Simulation summary

## Pd₆Zn₃In in P2₁/m, #11
r2SCAN results
volume: 14.8 Å³ per atom

## Sc₂V₄O₉ in C2/c, #15
r2SCAN+U results
volume: 10.7 Å³ per atom

## Ba₂IrO₅ in Pnma, #62
r2SCAN+rVV10 results
volume: 14.8 Å³ per atom

## Zn₂AlO₂N in Cmc2₁, #36
r2SCAN results
volume: 11.2 Å³ per atom

## cubic ScF₃
r2SCAN+rVV10 results
volume: 16.3 Å³ per atom
lab value: volume = 16.15 Å³/atom (300 K, diffraction)

## ThCr2Si2-type CeNi₂As₂
r2SCAN results
volume: 16.7 Å³ per atom

## Sc₃Fe₄Ge₄ in Immm, #71
r2SCAN results
volume: 15.9 Å³ per atom

## BaPd2Sb2 in I4/mmm
r2SCAN results
volume: 25.0 Å³ per atom